{"formula": "AgCuMg2", "sg": "P4/mmm", "xc": "DFT (PBE)", "electronic DOS in a window of about ±0.2 eV centered on the Fermi energy [states/eV per atom]": 0.294, "mean Fermi velocity ⟨vF⟩ [10⁵ m/s]": 11.17}
{"formula": "BaCoGe2O6", "sg": "C2/c", "xc": "PBE+U", "net magnetic moment μ [μB/atom]": 0.0}
{"formula": "trigonal Se", "sg": "P3121", "case": "+1.5% biaxial strain in the (0001) plane", "xc": "r²SCAN+D3(BJ)", "ΔE vs. the undeformed cell [meV per atom]": -0.090, "mean in-plane stress σ∥ (positive = tensile) [GPa]": 0.306}
{"formula": "YGaN2", "sg": "P4/mmm", "xc": "r2SCAN meta-GGA", "average volume per atom [A^3/atom]": 13}
{"formula": "γ-SnF2", "sg": "P41212", "xc": "DFT (PBEsol)", "remark": "without LO-TO splitting", "ω_max(Γ) [1/cm]": 414}
{"formula": "WS2", "sg": "P63/mmc", "xc": "PBE+D3(BJ)", "calculated minimum direct band gap [eV]": 1.834, "measured": "smallest direct gap = 2.0 eV (300 K, A exciton transition energy, exciton binding not added)"}
{"formula": "lacunar spinel Mo4AlS8", "sg": "F-43m", "case": "+1.5% biaxial strain in the (001) plane, other dimensions held", "xc": "DFT (PBEsol)", "average nearest-neighbor distance ⟨dNN⟩ [angstrom]": 2.320, "d_min(Al–first shell) [angstrom]": 2.291, "largest Al–ligand distance in the first coordination shell [angstrom]": 2.291}
{"formula": "orthorhombic BiNbO4", "sg": "Pnna", "case": "+3% shear strain between [100] and [010]", "xc": "DFT (PBEsol)", "average nearest-neighbor distance ⟨dNN⟩ [angstrom]": 1.949, "d_min(Bi–first shell) [angstrom]": 2.143, "largest Bi–ligand distance in the first coordination shell [angstrom]": 2.322}
{"formula": "SrZrO3", "sg": "Pnma", "case": "+0.75% uniaxial strain along [010]", "xc": "HSEsol", "calculated bandgap energy [eV]": 5.3}
{"formula": "rhombohedral Sb4SeTe5", "sg": "R-3m", "case": "-2.25% biaxial strain in the (001) plane", "xc": "PBE+D3(BJ)", "a-axis length [angstrom]": 4.138, "unit-cell parameter c [angstrom]": 60.51, "crystal density [g/cm3]": 6.688, "average nearest-neighbor distance ⟨dNN⟩ [angstrom]": 2.992, "d_min(Te–first shell) [angstrom]": 2.976, "largest Te–ligand distance in the first coordination shell [angstrom]": 3.129}
{"formula": "orthorhombic MnFeNi2P2", "sg": "Pmn21", "case": "+1% uniaxial strain along [100]", "xc": "DFT (PBE)", "average volume per atom [A^3/atom]": 11}
{"formula": "Sr2Pb2ZrSnTi2O12", "sg": "I4mm", "case": "-3% biaxial strain in the (110) plane, other dimensions held", "xc": "DFT (PBEsol)", "remark": "doubtful", "hole effective mass mh* harmonically averaged over directions [mₑ]": 1.496}
{"formula": "α-Sn", "xc": "DFT (PBEsol)", "average volume per atom [A^3/atom]": 35, "measured": "volume = 34.19 Å³/atom (diffraction)"}
{"formula": "rhombohedral In2AlGaO6", "sg": "R3", "xc": "GW (G0W0 from PBE)", "calculated bandgap energy [eV]": 3.4}
{"formula": "ZrSnS4", "case": "2D sheet", "xc": "DFT-LDA", "calculated bandgap energy [eV]": 0.2}
{"formula": "monoclinic WMoO6", "sg": "P21", "case": "+2.4% biaxial strain in the (001) plane", "xc": "PET-MAD-S 1.6 (machine-learned potential)", "remark": "without LO-TO splitting", "ω_max(Γ) [1/cm]": 991}